First-principles data

GaNi2Ti3 in P4/mmm by PET-OMat-S (machine-learned potential) → lowest optical phonon frequency at Γ (imaginary shown as negative) 83.65 cm^-1
AlGaAu2O4 in P-6m2 by HISS → calculated Eg^dir 2.942 eV
Sc2ZrPdPt2 in C2/c, -1% biaxial strain in the (001) plane by DFT-r2SCAN (remark: without LO-TO splitting) → highest Γ-point phonon frequency 237 cm^-1
Hg2Ge2N3As in C2 by N12 → formation energy 0.40 eV per atom
SiO2 in C2221, at 4 GPa by DFT-r2SCAN → a 4.611 Å, cell parameter along the b axis 8.611 Å, c-axis length 7.816 Å, crystallographic density Dx 2.572 g/cc, ⟨dNN⟩ 1.602 Å, shortest O–neighbor distance in the first coordination shell 1.595 Å [expt.: SiO2 (C2221): a = 5.034, b = 8.755, c = 8.212 Å (diffraction, on the paper's own axes); SiO2 (α-tridymite, C2221) at ambient pressure: density 2.26 g/cm³]
InCuPt2 in Fm-3m by r2SCAN+D3(BJ)-ATM → formation energy -0.36 eV per atom
VCuNi in P-6m2, on the lattice of VPtNi by PET-OMat-S (machine-learned potential) (remark: without LO-TO splitting) → highest Γ-point phonon frequency 229 cm^-1
Pb2Al2KCs in P4mm by DFT-r2SCAN → incompressibility 15 GPa
CdZn3Mg2O6 in P1 by MACE-MPA-0+D3(BJ) (machine-learned potential) → formation energy -1.91 eV per atom
Al2Ag2Se3S in C2 by DFT (LDA) → mh* (harmonic average over directions) 0.384 m0, G_Hill 18.17 GPa, VRH Young's modulus 48.93 GPa, highest zone-center phonon frequency of the computed cell 421.4 cm^-1, ΔE_mix vs. I-42d AgAlSe2 and I-42d AgAlS2 2.543 meV/atom, VRH Poisson's ratio 0.346
ZnIrSr2 in R3m by optB86b-vdW → density of states within about 0.2 eV of the Fermi energy 0.741 states/eV per atom
stannite ZnCu2SiS4 by PET-OMAD-S (machine-learned potential) → lowest optical phonon frequency at Γ (imaginary shown as negative) 82.80 cm^-1, directionally averaged lattice thermal conductivity κL at 300 K 8.866 W m⁻¹ K⁻¹, in-plane (⊥ c) lattice thermal conductivity at 300 K 8.945 W m⁻¹ K⁻¹, lattice thermal conductivity parallel to c (300 K) 8.706 W m⁻¹ K⁻¹, Tr(κL)/3 at 300 K with zero isotopic mass variance 8.978 W m⁻¹ K⁻¹